Computed values

Within MACE-MPA-0 (machine-learned potential), In4P2AsSb (P-4m2) (+1.5% biaxial strain in the (001) plane) (remark: without LO-TO splitting) is found to have a top zone-centre optical mode of 289 1/cm. SnCdO3 (R32, #155) (+3% biaxial strain in the (0001) plane) was studied in PBE, where its E_strained − E_unstrained equals 19.38 meV per atom and its mean in-plane stress σ∥ (positive = tensile) equals 7.713 GPa. In2NSb (Pmn21) was studied in rSCAN (remark: doubtful), where its electronic DOS in a window of about ±0.2 eV centered on the Fermi energy equals 0.243 states/eV per atom. Al10MoW (P312, #149) (+1% biaxial strain in the (0001) plane) was studied in PBE, where its unit-cell edge length a equals 4.961 angstrom, its cell length c equals 8.840 angstrom, its density ρ equals 4.845 g/cc, its mean distance to the closest neighbouring atom equals 2.754 angstrom, its d_min(Al–first shell) equals 2.747 angstrom and its longest Al–neighbour distance in the first coordination sphere equals 2.917 angstrom. Within PBEsol, FeB-type MnB (Pnma, #62) (no spin) is found to have an electronic DOS in a window of about ±0.2 eV centered on the Fermi energy of 1.205 states/eV per atom. In the lab, CdS (P63mc) shows a density of 4.82 g/cm³ (greenockite, hexagonal) and a = 5.83 Å. wurtzite CdS (P6_3mc, #186) was studied in PBEsol, where its density ρ equals 4.833 g/cc, its mean distance to the closest neighbouring atom equals 2.525 angstrom, its unit-cell edge length a equals 4.130 angstrom, its cell length c equals 6.722 angstrom and its mean distance d_avg of the 4 nearest atoms from the S site equals 2.526 angstrom. TaHfSi2 (R-3m, #166) (-1% uniaxial strain along [11-20]) was studied in PBEsol, where its mean transverse normal strain equals 0.398 %. NiPtGeSi (Pmn2_1, #31) was studied in LDA, where its electronic DOS in a window of about ±0.2 eV centered on the Fermi energy equals 0.261 states/eV per atom. V3O5F (Pc, #7) was studied in r²SCAN, where its net magnetic moment μ equals 0.44 Bohr magnetons per atom. Within r2SCAN+D3(BJ), Mg2GeSnO6 (Cc) (+1.5% biaxial strain in the (100) plane) is found to have a calculated VBM–CBM gap of 2.68 eV. In4PAs3 (R3m, #160) (+4.5% biaxial strain in the (0001) plane) was studied in GFN1-xTB (tight binding), where its E_strained − E_unstrained equals 30.03 meV per atom and its mean in-plane stress σ∥ (positive = tensile) equals 3.794 GPa. Within LDA, Sn2Ge5Si (P3m1) (+0.75% uniaxial strain along [0001]) is found to have an E_strained − E_unstrained of 0.542 meV per atom and a uniaxial stress (tension positive) of 1.012 GPa. Experiment gives unstrained AgF (Fm-3m) a band gap of 2.8 eV. rock-salt AgF (Fm-3m, #225) (+2.4% uniaxial strain along [001]) was studied in optB88-vdW, where its calculated VBM–CBM gap equals 0.00 eV. When Mn2BaAs2 (I4/mmm) is measured, the ordered moment is 3.9 μB (ThCr2Si2 type, for Mn). Mn2BaAs2 (I4/mmm, #139) was studied in PBE (remark: not the ground state), where its electronic DOS in a window of about ±0.2 eV centered on the Fermi energy equals 0.718 states/eV per atom, its spin polarisation near the Fermi level equals -18.27 % and its max. atomic spin moment ms equals 2.067 Bohr magnetons. Zn4MgO5 (C2/m, #12) (-0.5% biaxial strain in the (001) plane) was studied in r²SCAN (remark: doubtful), where its hole effective mass (harmonic mean over directions) equals 0.886 m_e. Measurements on MnLiPO4 (olivine, Pnma) find an ordered moment of 5.2 μB (for Mn, neutron diffraction). MnLiPO4 (I-4, #82) was studied in HSE06, where its max. atomic spin moment ms equals 4.551 Bohr magnetons.